First-principles data

Crystal; Symmetry; Case; Functional; Remark; V/N [Å3/atom]; measured
Ag2 Rb1 Se2 Tl1; P-3m1, no. 164; -; TPSSh; -; 28.0; -
Nb8Co4SnSb3; Cm; -1.2% biaxial strain in the (100) plane; HSE06; -; 17.0; -
BaTeBr6; C2/m; -; WC; -; 33.2; -
Co1 La4 N4 Pd1; Cmmm, no. 65; -; PBEsol; -; 17.0; -
cubic NaNbO3; -; external pressure of 2 GPa; SCAN0; -; 11.9; NaNbO3 (Pm-3m) at ambient pressure: volume = 12.24 Å³/atom (diffraction)
Sc3 Si4 Zn4; Immm, no. 71; uniaxial [010] strain of -3.6%; PBEsol; -; 15.7; -
CoNi3Cu4; Cmm2; -; r2SCAN+rVV10; -; 10.9; -
Se2 Sn1; Fd-3m, no. 227; -; rSCAN; -; 27.2; Se2 Sn1 (P-3m1): volume = 25.64 Å³/atom (diffraction)
InAlO3; R3c; -1% biaxial strain in the (0001) plane; SCAN+rVV10; -; 10.0; -
Fe8 Mn1 Ni1; P3m1, no. 156; -; PET-OMat-S (machine-learned potential); -; 10.3; -
Hg1 Ni1 Sn2 U2; P-6m2, no. 187; -; r2SCAN; doubtful; 21.6; -
In2 N5 Sc2 Y1; R3m, no. 160; uniaxial [0001] strain of +0.5%; r2SCAN; -; 12.6; -
KMgBiCl6; P312; at 3 GPa; HSE06; -; 26.8; -
As1 O2; Pmna, no. 53; external pressure of 6 GPa; vdW-DF-C09; -; 12.6; As1 O2 (Pnma) at ambient pressure: volume = 13.63 Å³/atom (diffraction)
C2 Cr2 Hf3 N3; I4mm, no. 107; -; PBEsol; -; 10.7; -
Sn2PtTe6; P-3m1; -2.4% biaxial strain in the (10-10) plane; r2SCAN+rVV10; -; 28.9; -
C22H12S4; P-1, no. 2; external pressure of 1 GPa; r2SCAN+D3(BJ); -; 10.1; C22H12S4 (P-1) at ambient pressure: volume = 10.92 Å³/atom (93 K, diffraction)
S2 Sc6 Zn1; P-62c, no. 190; -; r2SCAN; -; 19.1; -
Br3 Hg1; C2, no. 5; -; PBEsol; -; 35.6; -
Se3 Sn4 Ta4 Te1; I4mm, no. 107; ε_biax = +1% in the (001) plane; rVV10; -; 24.8; -
As3 B1 Ga4 Sb2; Cm, no. 8; -; PBEsol; -; 22.7; -
Hf1 Mo4 Ta3; P4/mmm, no. 123; -; PBEsol; -; 16.6; -
C1 O1 S1; R3m, no. 160; -; PBEsol+D3(BJ); -; 19.7; -
C6 Co1 Cs2 N6 Na1; Fm-3m, no. 225; -; HSE06; -; 20.6; -
Ge2Ga2S5; P-3m1; -; r2SCAN+rVV10; -; 19.0; -
La1 Se1 Te1 Tl1; P-6m2, no. 187; -; PBEsol; -; 33.4; -
WCrPt2; Cmmm; -; SevenNet-l3i5 (machine-learned potential); not the ground state; 14.8; -
Ag3 Cu1 Ti4 Zr4; Cm, no. 8; ε_biax = -1.5% in the (010) plane; PET-OMat-S (machine-learned potential); -; 18.7; -
Cd1 Hg3 Te4; Amm2, no. 38; -; Stillinger-Weber (force field); -; 33.8; -
Hf1 N2 O8 Pb1; P-3, no. 147; -; r2SCAN; -; 11.6; -
InPtAu6; I4/mmm; -; r2SCAN; -; 17.6; -
Ni3 Se4 V1; Imm2, no. 44; -; r2SCAN; -; 19.3; -